Simulation summary

TiTaNb5N7 (Cm) by MACE-MPA-0 (machine-learned potential) => atomic volume 10.8 Å³/atom
LaPt5 (P6/mmm), +1.5% biaxial strain in the (0001) plane by DFT (PBE) => atomic volume 19.5 Å³/atom [lab value: unstrained LaPt5 (P6/mmm): volume = 18.42 Å³/atom (diffraction)]
alpha-Ti (P63/mmc) by DFT (PBE) => atomic volume 17.4 Å³/atom [lab value: volume = 17.64 Å³/atom (diffraction)]
Ba2Ag2PAs (P-6m2) by DFT (PBEsol) => atomic volume 25.9 Å³/atom
KLaTi2O6 (Amm2) by SevenNet-0 (machine-learned potential) => atomic volume 12.3 Å³/atom
HfSi2 (hafnium disilicide) (P6/mmm) by DFT (r2SCAN) => atomic volume 16.2 Å³/atom [lab value: HfSi2 (Cmcm): volume = 16.23 Å³/atom (diffraction)]
Ni3Au3Sn2 (Pm) by MACE-MPA-0 (machine-learned potential) => atomic volume 16.2 Å³/atom
CdSnZn2O4 (Imm2) by MACE-MPA-0+D3(BJ) (machine-learned potential) => atomic volume 15.1 Å³/atom
AlTaN2O (C2/m), +1.6% biaxial strain in the (001) plane by DFT (PBEsol) => atomic volume 12.1 Å³/atom
Cu3Au-type TiZn3 by DFT (r2SCAN) => atomic volume 14.6 Å³/atom [lab value: volume = 15.20 Å³/atom (diffraction)]
AuAg9In2 (Cmmm) by PET-MAD-S 1.6 (machine-learned potential) => atomic volume 18.1 Å³/atom
ZrWMo2N4 (P2/m), at 4.5 GPa by MACE-MPA-0 (machine-learned potential) => atomic volume 10.5 Å³/atom
Mg2PtPd (Fm-3m), +1% uniaxial strain along [111] by rSCAN => atomic volume 15.6 Å³/atom
Ta2Ru2IrCo3 (C2/m), +0.75% biaxial strain in the (001) plane by DFT (PBEsol) => atomic volume 13.3 Å³/atom
HfSi2O6 (C222), at 2 GPa by SevenNet-l3i5 (machine-learned potential) => atomic volume 16.9 Å³/atom
Ca2N (calcium subnitride) (R-3m) by optB88-vdW => atomic volume 23.4 Å³/atom [lab value: volume = 24.02 Å³/atom (298 K, diffraction)]
AlGaAsP (Pmm2), +2.4% biaxial strain in the (010) plane by DFT (r2SCAN) => atomic volume 22.3 Å³/atom
In6Sb5N (P31m) by PET-OMAD-S (machine-learned potential) => atomic volume 30.3 Å³/atom
ScGe2TaO6 (Fm-3m), at 3 GPa by DFT (r2SCAN) => atomic volume 12.7 Å³/atom
Ca2ZrSnO6 (P4/mmm) by MACE-MPA-0 (machine-learned potential) => atomic volume 13.9 Å³/atom
TiVCo2Si2 (Pmc21), +2.4% uniaxial strain along [001] by PET-OMat-S (machine-learned potential) => atomic volume 12.6 Å³/atom
Li2VBiO6 (R3), +2% biaxial strain in the (0001) plane by PET-OMAD-S (machine-learned potential) => atomic volume 11.3 Å³/atom
Hf2ZrS3Se3 (P3m1), -1.5% biaxial strain in the (0001) plane by r²SCAN+D3(BJ) => atomic volume 23.2 Å³/atom
Hf2Zr4C3N3 (Cm) by DFT (PBEsol) => atomic volume 12.1 Å³/atom